PET-OMat-S (machine-learned potential) run on Nb3PbC (Cmcm) finished: average volume per atom = 17 Å³ per atom
PET-OMat-S (machine-learned potential) run on cubic perovskite barium ruthenate (Pm-3m, No. 221), under 12 GPa pressure finished: average volume per atom = 12 Å³ per atom [measured: BaRuO3 (R-3m) at ambient pressure: volume 13.78 Å³/atom (diffraction)]
r²SCAN+D3(BJ) run on MoSSe (Pm, No. 6) finished: average volume per atom = 19 Å³ per atom
TPSS run on InAlSbAs (Pmm2, No. 25) finished: average volume per atom = 29 Å³ per atom
DFT-LDA run on half-Heusler YNiSb, +0.8% equibiaxial strain in (001) finished: average volume per atom = 20 Å³ per atom [measured: unstrained YNiSb (F-43m): volume 20.96 Å³/atom (diffraction)]
PBEsol+D3 run on carbon dioxide (P4_2/mnm, No. 136), under 1 GPa pressure finished: average volume per atom = 13 Å³ per atom [measured: CO2 (Pa-3) at ambient pressure: volume 14.82 Å³/atom (150 K, diffraction)]
r²SCAN run on Ni2PdAgIn2 (Amm2, No. 38) finished: average volume per atom = 18 Å³ per atom
r²SCAN+rVV10 run on C4H2N2Te4 (P2_1/c, No. 14), under 4.5 GPa pressure finished: average volume per atom = 16 Å³ per atom
r²SCAN+SOC run on ThRhP (F-43m, No. 216) finished: average volume per atom = 22 Å³ per atom
r²SCAN run on LiZrPdAl (P4/nmm, No. 129) finished: average volume per atom = 16 Å³ per atom
Tersoff (force field) run on Si (C2/m) finished: average volume per atom = 21 Å³ per atom [measured: Si (Fd-3m): volume 20.02 Å³/atom (300 K, diffraction)]
HSE run on SrAg4Ge3 (P4/mmm, No. 123) finished: average volume per atom = 21 Å³ per atom
r²SCAN run on Al4CO4 (Cmc21), +1% uniaxial strain along [100] finished: average volume per atom = 12 Å³ per atom [measured: unstrained Al4CO4 (Cmc21): volume 12.46 Å³/atom (diffraction)]
HSE run on BaSrAg2Au2Sn2Se8 (P2, No. 3), +1% equibiaxial strain in (001) finished: average volume per atom = 29 Å³ per atom
GGA-PBEsol run on BaGd2Se3 (P-3m1, No. 164) (remark: not the ground state) finished: average volume per atom = 27 Å³ per atom
GGA-PBEsol run on MgCdZn2TeSe3 (Pm, No. 6) finished: average volume per atom = 26 Å³ per atom
OFR2 run on Sc2RuPt (Fm-3m) finished: average volume per atom = 17 Å³ per atom
SCAN run on YSn2 (P6/mmm, No. 191) finished: average volume per atom = 27 Å³ per atom
r²SCAN run on Sc3Ni2Cu (P-3m1, No. 164), -0.8% equibiaxial strain in (0001) finished: average volume per atom = 16 Å³ per atom
GGA-PBEsol run on Ta4TiNbFe2 (P4/mmm, No. 123) finished: average volume per atom = 15 Å³ per atom
PET-OMat-S (machine-learned potential) run on Sr2Pd4As3 (I-4m2, No. 119), -1% equibiaxial strain in (001) finished: average volume per atom = 21 Å³ per atom
r²SCAN run on ordered Hg0.5Mg0.5Se (R3m, No. 160) finished: average volume per atom = 28 Å³ per atom
GGA-PBEsol run on La2S2HF (Pmma, No. 51) finished: average volume per atom = 18 Å³ per atom
PET-OMAD-S (machine-learned potential) run on γ-lithium phosphate, +2% equibiaxial strain in (010) finished: average volume per atom = 10 Å³ per atom [measured: unstrained Li3PO4 (Pnma): volume 9.83 Å³/atom (diffraction)]